## Gd₃O₄ (space group P3̄m1, no. 164)
r²SCAN results
K_0: 113 GPa

## GaPRu₂ (space group P2₁, no. 4)
HSE06 results
calculated E_gap: 0.44 eV

## Ho₂Ru₂ScSi₃ (space group C2/m, no. 12)
r²SCAN results
K_0: 124 GPa

## AlB₂BiO₆ (space group C2, no. 5)
r²SCAN+rVV10 results
calculated E_gap: 4.64 eV

## CoGeZr (space group Pnma, no. 62), (112)-oriented surface
r²SCAN results
electron work function: 4.13 eV

## fluorite-type scandium dihydride, spin-paired calculation
r²SCAN results
heat of formation: -0.75 eV atom⁻¹
measured: ScH2 (Fm-3m): formation enthalpy -0.691 eV/atom

## WNiPt (space group P21/m), (101) surface, no spin
r²SCAN results
electron work function: 4.79 eV

## α-lead dioxide (space group Pbcn, no. 60)
r²SCAN+rVV10 results
mean atomic volume: 13.5 Å³/atom
measured: volume 13.49 Å³/atom (diffraction)

## Fe₂Li₂MgN₁₀Ti₅ (space group Cm, no. 8)
r²SCAN results
mass density: 4.65 g/cm3
formation energy with respect to competing phases: 80 meV per atom
E_coh: 5.51 eV atom⁻¹
N(E_F): 0.04 per eV per atom

## BNiRh₂Sc (space group P4/mmm, no. 123)
RPA on RPBE's orbitals, for r²SCAN's lowest face results
surface formation energy calculated within the random-phase approximation (RPA): 2.51 J m-2

## vanadium monoxide (VO) (space group Pmmn, no. 59), (010)-oriented surface, on: cation
r²SCAN+U results
adsorption energy of H₂O at a cation site: -0.71 eV
adsorption energy of NH₃ at a cation site: -0.80 eV
adsorption energy difference (H₂O minus NH₃) at a metal or metalloid cation site: 0.09 eV

## CaNi5Pt42 (space group P-6m2)
r²SCAN results
largest local moment: 1.30 μB
saturation magnetization: 0.24 T
Fermi-level spin polarization magnitude: 19 %
FM stabilisation energy against the most favourable competing order: 15 meV per magnetic atom

## Hf₄Mg₂N₈NbTi (space group I4/mmm, no. 139)
r²SCAN results
G: 190 GPa
elastic modulus: 459 GPa

## Y2MnOs3 (space group P63/mmc)
r²SCAN results
largest local moment: 3.40 μB
saturation magnetization: 0.00 T
Fermi-level spin polarization magnitude: 0.00 %
FM stabilisation energy against the most favourable competing order: -60 meV per magnetic atom

## B₄HfMg (space group Immm, no. 71)
r²SCAN results
mean atomic volume: 9.8 Å³/atom

## Ba₃F₂O₅Y₂ (space group I4/mmm, no. 139)
HSE06 results
calculated E_gap: 5.22 eV

## Ba₄O₈TeV₂ (space group Cc, no. 9)
r²SCAN results
heat of formation: -2.96 eV atom⁻¹

## half-Heusler GaLiSn, (110)-oriented surface
r²SCAN results
surface energy σ: 0.81 J m-2

## RhZnAl2 (space group Cmme), (110) surface
r²SCAN results
electron work function: 4.44 eV

## Ca₂HfO₄ (space group P4₁22, no. 91)
r²SCAN results
G: 46 GPa
elastic modulus: 123 GPa

## AgGaLi₂S₅Si (space group P2₁, no. 4)
HSE06 results
calculated E_gap: 3.32 eV

## Ga₅HfRh₆ (space group Cmmm, no. 65)
r²SCAN results
mass density: 11.21 g/cm3
E_coh: 5.24 eV atom⁻¹
N(E_F): 0.27 per eV per atom

## C₅Ta₅Zr (space group C2/m, no. 12)
r²SCAN results
mass density: 13.03 g/cm3
formation energy with respect to competing phases: 41 meV per atom
E_coh: 8.34 eV atom⁻¹
N(E_F): 0.29 per eV per atom

## Ca4Ni3V(P2O7)4 (space group P1), gap: own, wavelength: 589, thickness: 500
r²SCAN+U with independent particles and r²SCAN+U's gap, at long wavelengths results
zero-frequency IPA refractive index n(0): 1.74
static birefringence Δn (IPA): 0.033

## AgAu₄ (space group I4/m, no. 87), (310)-oriented surface
r²SCAN results
surface energy σ: 1.04 J m-2

## GaNZr₃ (space group Cmcm, no. 63)
r²SCAN results
G: 97 GPa
elastic modulus: 241 GPa

## Mg2Cd2Te3Se (space group C2)
an optimally tuned hybrid (PBE-based) results
optimally tuned α_SR: 40.1 %
spread of the WF selected for tuning: 2.94 Å²

## Al5O6(AsO4) (space group P1)
G0W0 with spin-orbit coupling results
calculated E_gap: 6.91 eV

## Cd₁₀GdNaO₈S₄ (space group P1, no. 1)
r²SCAN results
heat of formation: -1.25 eV atom⁻¹

## NaO₆TaW (space group C2/c, no. 15)
HSE06 results
calculated minimum direct band gap: 3.44 eV
mass density: 6.72 g/cm3

## alpha-strontium metasilicate, ion: Cu, by: interstitial, directions: 1
a search for hops corrected in HSE06 (with a learned potential, which alone relaxed some or all structures) results
copper interstitial migration energy along the most favorable pathway (HSE06): 0.96 eV

## Cl₃₆LiPu₆Rb₅ (space group R3, no. 146)
r²SCAN+U results
heat of formation: -1.79 eV atom⁻¹